We ran DFT (LDA) on GeSi4C5 [R3m] and found that its volume is 10.3 Å3/atom.
We ran DFT (LDA) on SnGe [F-43m] and found that its polycrystalline shear modulus in the Voigt-Reuss-Hill approximation is 37.18 GPa, its E_VRH is 91.26 GPa, its E − E_WZ is -16.33 meV/atom, its Poisson's ratio ν_H in the Hill approximation is 0.227, its empirical Vickers hardness estimate is 5.614 GPa and its speed of sound (longitudinal, polycrystalline) is 4.251 km s⁻¹.
We ran GW (G₀W₀@PBE) on Sc2O3 (scandium oxide) [R3m] and found that its theoretical bandgap energy is 4.87 eV. Experiment gives Sc2O3 (cubic, Ia-3) a band gap of 6.0 eV.
When BaSrTi2O6 [Cm] (+1% biaxial strain in the (001) plane) is calculated with rigid-ion Morse (force field) (remark: doubtful), the volume is 12.6 Å3/atom.
We ran Tersoff (force field) on GeSi11 [C2] and found that its lowest optical-branch frequency at the BZ center (negative for an imaginary mode) is 167.2 cm⁻¹.
When AlScFe2O6 [R3] is calculated with DFT-PBEsol, the volume is 9.9 Å3/atom.
We ran PBE+D3(BJ) on 3R-niobium diselenide (-4.5% biaxial strain in the (0001) plane, other dimensions held) and found that its average nearest-neighbor distance is 2.559 Å, its shortest bond length from Nb to its first coordination sphere is 2.557 Å and its longest Nb bond length in the first coordination shell is 2.561 Å.
When FeNiP [Pm] is calculated with PET-OMat-S (machine-learned potential), the compression modulus is 200 GPa.
When CoPt2Si6 [I4/mmm] (+2.25% shear strain between [100] and [001]) is calculated with DFT-PBEsol, the average nearest-neighbor distance is 2.392 Å, the shortest bond length from Co to its first coordination sphere is 2.327 Å and the longest Co bond length in the first coordination shell is 2.339 Å.
When a sheet of NdLaSe6 (on the lattice of NdLaTe6) is calculated with DFT-PBEsol, the E_vac − E_F is 6.14 eV.
We ran SCAN on Hg3Se2Te [P-3m1] (remark: doubtful) and found that its density of states within about 0.2 eV of the Fermi energy is 0.465 states/eV per atom.
We ran DFT (r2SCAN) on CsCl-type TiAu and found that its formation energy per atom is -0.39 eV per atom.
We ran PET-OMat-S (machine-learned potential) on CdZnTe2 [P3m1] (-1.6% biaxial strain in the (0001) plane) (remark: without LO-TO splitting) and found that its highest Γ-point phonon frequency is 166 cm⁻¹.
We ran revPBE on Mn3FeSi4 [R3] (remark: doubtful: it includes the strain energy of another functional's geometry) and found that its formation energy per atom is -0.41 eV per atom.
When Mg4SeTe3 [P3m1] is calculated with GW (G₀W₀@PBE), the theoretical direct band gap is 3.347 eV.
When Fe9Ga2Si [I4/mmm] is calculated with DFT-PBE, the volume is 11.8 Å3/atom.
We ran PBE+D3 on Ga2SeS [R3m] (at 6 GPa) and found that its volume is 20.6 Å3/atom.
When a two-dimensional (2D) nanosheet of HfSe2 (hafnium diselenide) is calculated with HSEsol, the ionization potential is 6.15 eV.
We ran GW (G₀W₀@PBE) on InAlSb2 [P3m1] (+2% uniaxial strain along [11-20]) and found that its theoretical direct band gap is 0.796 eV.
We ran MACE-MPA-0 (machine-learned potential) on BaCaGe2O6 [P4/mmm] (remark: without LO-TO splitting) and found that its highest Γ-point phonon frequency is 720 cm⁻¹.
When K4HgCS [R3m] (-1% biaxial strain in the (0001) plane) is calculated with DFT-PBE (remark: doubtful: the gap is so narrow that the bands may be crossed or inverted), the theoretical bandgap energy is 0.11 eV.
When SiC (silicon carbide) [P63mc] (+1.6% biaxial strain in the (0001) plane) is calculated with Tersoff (force field), the volume is 10.4 Å3/atom. Experimentally, unstrained SiC (R3m) has a volume of 10.35 Å³/atom (diffraction).
When MgZn5O6 [P3m1] (-1% biaxial strain in the (0001) plane) is calculated with PBE+D3 (remark: doubtful: the differences between the cells may be largely numerical noise or rounding), the hole effective mass (harmonic mean over directions) is 0.675 m0.
When LiAgCl2 [R-3m] (-3% uniaxial strain along [0001]) is calculated with DFT (r2SCAN), the volume is 19.1 Å3/atom.